Computed values

Crystal & Symmetry & System & measured & Theory & Calculated minimum vertical band gap [eV] \\
\hline
HfSe2 (hafnium diselenide) & Pnma & - & HfSe2 (1T, P-3m1): smallest direct gap = 2.02 eV (reflectivity) & HSE06 hybrid DFT & 0.813 \\
C10H6F6N2O2 & P-1 & - & - & HSE06+D3(BJ) & 4.077 \\
Sr2YTaO6 & P21/c & at 8 GPa & Sr2YTaO6 (P21/c) at ambient pressure: optical gap = 4.7 eV (at room temperature, from the onset of optical absorption) & DD-PBE0 & 6.123 \\
AgC2N3 (silver dicyanamide) & Pnma & external pressure of 6 GPa & - & HSE06 hybrid DFT & 4.877 \\